Calculated properties

[SevenNet-0 (machine-learned potential)] LaLu₃S₄ (Pm-3m): shear modulus (Hill average) = 29.19 GPa, Young's modulus (Hill average) = 79.74 GPa, elastic constant C11 = 203.9 GPa, elastic constant C12 = 46.46 GPa, elastic constant C44 = 12.78 GPa, Poisson's ratio (Hill average) = 0.366
[SevenNet-l3i5 (machine-learned potential)] HfSiC₂ (R3m) (remark: doubtful: the cell is unstable against strain in DFT): shear modulus (Hill average) = 59.90 GPa, Young's modulus (Hill average) = 160.4 GPa, elastic constant C11 = 282.4 GPa, elastic constant C12 = 116.7 GPa, elastic constant C13 = 98.22 GPa, elastic constant C33 = 305.4 GPa
[PET-MAD-S 1.6 (machine-learned potential)] ordered Sn₀.₅Si₀.₅O₂ (F-43m): shear modulus (Hill average) = 23.86 GPa, Young's modulus (Hill average) = 67.19 GPa, elastic constant C11 = 137.4 GPa, elastic constant C12 = 114.2 GPa, elastic constant C44 = 38.50 GPa
[MACE-MPA-0 (machine-learned potential)] bismuth niobate (Cmmm): shear modulus (Hill average) = 57.59 GPa, Young's modulus (Hill average) = 154.1 GPa
[PET-OMAD-S (machine-learned potential)] TaNb₅P₆ (Pmm2): shear modulus (Hill average) = 102.3 GPa, Young's modulus (Hill average) = 257.7 GPa
[PBE+D3(BJ)] HfSe2 (P21/c): shear modulus (Hill average) = 38.24 GPa, Young's modulus (Hill average) = 95.45 GPa
[SevenNet-0 (machine-learned potential)] zinc metasilicate (Pnma): shear modulus (Hill average) = 119.9 GPa, Young's modulus (Hill average) = 305.4 GPa, Poisson's ratio (Hill average) = 0.274, longitudinal speed of sound in a polycrystal = 8.373 km/s, transverse speed of sound in a polycrystal = 4.673 km/s, elastic Debye temperature = 757.2 K
[EAM (force field)] β-cobalt: shear modulus (Hill average) = 59.92 GPa, Young's modulus (Hill average) = 161.4 GPa, elastic constant C11 = 213.5 GPa, elastic constant C12 = 157.5 GPa, elastic constant C44 = 99.08 GPa, Poisson's ratio (Hill average) = 0.347; vs experimental value: Young's modulus = 199.7 GPa (β (fcc), 298 K), C11 = 225 GPa (298 K), C12 = 160 GPa (298 K), C44 = 92 GPa (298 K), Poisson's ratio = 0.337 (β (fcc), 298 K); Co (hcp, P63/mmc): shear modulus = 76.4 GPa
[PET-MAD-S 1.6 (machine-learned potential)] Hf₂TaC₃ (I4/mmm): shear modulus (Hill average) = 164.6 GPa, Young's modulus (Hill average) = 399.6 GPa, elastic constant C11 = 442.1 GPa, elastic constant C12 = 181.7 GPa, elastic constant C13 = 72.93 GPa, elastic constant C33 = 557.3 GPa
[MACE-MPA-0 (machine-learned potential)] MoFePt₂ (Pmmm): shear modulus (Hill average) = 119.6 GPa, Young's modulus (Hill average) = 310.1 GPa, Poisson's ratio (Hill average) = 0.296, longitudinal speed of sound in a polycrystal = 5.202 km/s, transverse speed of sound in a polycrystal = 2.801 km/s, elastic Debye temperature = 379.6 K
[GGA-PBE] CdHg₅S₆ (Pm) (remark: doubtful): shear modulus (Hill average) = 14.76 GPa, Young's modulus (Hill average) = 40.38 GPa, Poisson's ratio (Hill average) = 0.368, longitudinal speed of sound in a polycrystal = 3.228 km/s, transverse speed of sound in a polycrystal = 1.477 km/s, elastic Debye temperature = 165.7 K
[SevenNet-l3i5 (machine-learned potential)] Ba₂HfPbO₆ (P4/mmm): shear modulus (Hill average) = 77.14 GPa, Young's modulus (Hill average) = 192.3 GPa, elastic constant C11 = 247.3 GPa, elastic constant C12 = 70.57 GPa, elastic constant C13 = 66.44 GPa, elastic constant C33 = 237.3 GPa
[rigid-ion Morse (force field)] Ca₂TiSnO₆ (P4/mmm): shear modulus (Hill average) = 98.54 GPa, Young's modulus (Hill average) = 247.2 GPa, elastic constant C11 = 302.4 GPa, elastic constant C12 = 104.3 GPa, elastic constant C13 = 99.02 GPa, elastic constant C33 = 300.7 GPa
[GGA-PBEsol] MgTiCo6C2 (P4/mmm): shear modulus (Hill average) = 113.5 GPa, Young's modulus (Hill average) = 294.1 GPa, elastic constant C11 = 459.1 GPa, elastic constant C12 = 131.4 GPa, elastic constant C13 = 138.9 GPa, elastic constant C33 = 427.4 GPa
[PW91] PbSi₂C₃ (P3m1): shear modulus (Hill average) = 111.9 GPa, Young's modulus (Hill average) = 268.0 GPa, elastic constant C11 = 318.6 GPa, elastic constant C12 = 70.19 GPa, elastic constant C13 = 47.66 GPa
[SevenNet-0 (machine-learned potential)] copper gallium oxide (P3m1): shear modulus (Hill average) = 18.14 GPa, Young's modulus (Hill average) = 51.63 GPa, elastic constant C11 = 146.3 GPa, elastic constant C12 = 106.8 GPa, elastic constant C13 = 87.04 GPa, elastic constant C33 = 150.3 GPa
[GGA-PBE] Ga₂AlP₂As (P3m1): shear modulus (Hill average) = 46.29 GPa, Young's modulus (Hill average) = 114.6 GPa, elastic constant C11 = 143.0 GPa, elastic constant C12 = 42.61 GPa, elastic constant C13 = 33.45 GPa
[MACE-MPA-0+D3(BJ) (machine-learned potential)] Mg₂AsCl (P3m1): shear modulus (Hill average) = 14.11 GPa, Young's modulus (Hill average) = 38.75 GPa, elastic constant C11 = 77.87 GPa, elastic constant C12 = 44.67 GPa, elastic constant C13 = 28.97 GPa, elastic constant C33 = 98.90 GPa
[PET-MAD-S 1.6 (machine-learned potential)] AgAlPt₂F₁₂ (P-1): shear modulus (Hill average) = 18.43 GPa, Young's modulus (Hill average) = 45.76 GPa, Poisson's ratio (Hill average) = 0.241, longitudinal speed of sound in a polycrystal = 2.993 km/s, transverse speed of sound in a polycrystal = 1.748 km/s, elastic Debye temperature = 245.7 K
[PET-OMat-S (machine-learned potential)] InAlB₂N₄ (P3m1): shear modulus (Hill average) = 49.36 GPa, Young's modulus (Hill average) = 137.2 GPa, elastic constant C11 = 242.0 GPa, elastic constant C12 = 218.8 GPa, elastic constant C13 = 97.53 GPa, elastic constant C33 = 599.1 GPa
[PET-MAD-S 1.6 (machine-learned potential)] titanium dioxide (P4₂/mnm), lattice fixed to that of SnO₂: shear modulus (Hill average) = 87.52 GPa, Young's modulus (Hill average) = 209.3 GPa, elastic constant C11 = 170.4 GPa, elastic constant C12 = 41.78 GPa, elastic constant C13 = 100.3 GPa, elastic constant C33 = 282.5 GPa; vs experimental value: unstrained TiO2 (phase not stated): Young's modulus = 290 GPa (ceramic); unstrained TiO2 (rutile, P42/mnm): shear modulus = 112.4 GPa (298 K, isotropic average)
[PET-OMAD-S+D3(BJ) (machine-learned potential)] ZrPtS₄ (P2/m): shear modulus (Hill average) = 29.65 GPa, Young's modulus (Hill average) = 75.03 GPa, Poisson's ratio (Hill average) = 0.266
[MACE-MPA-0 (machine-learned potential)] ordered Ga₀.₈Al₀.₂Sb (I-4): shear modulus (Hill average) = 25.57 GPa, Young's modulus (Hill average) = 65.57 GPa, elastic constant C11 = 78.15 GPa, elastic constant C12 = 32.56 GPa, elastic constant C13 = 39.72 GPa, elastic constant C33 = 70.84 GPa
[PET-OMat-S (machine-learned potential)] Mn2Au (Cmcm) (remark: doubtful: it relaxed to a cell whose proportions differ from the given one's by over 8%): shear modulus (Hill average) = 39.05 GPa, Young's modulus (Hill average) = 95.84 GPa, Poisson's ratio (Hill average) = 0.227, longitudinal speed of sound in a polycrystal = 3.157 km/s, transverse speed of sound in a polycrystal = 1.876 km/s, elastic Debye temperature = 249.1 K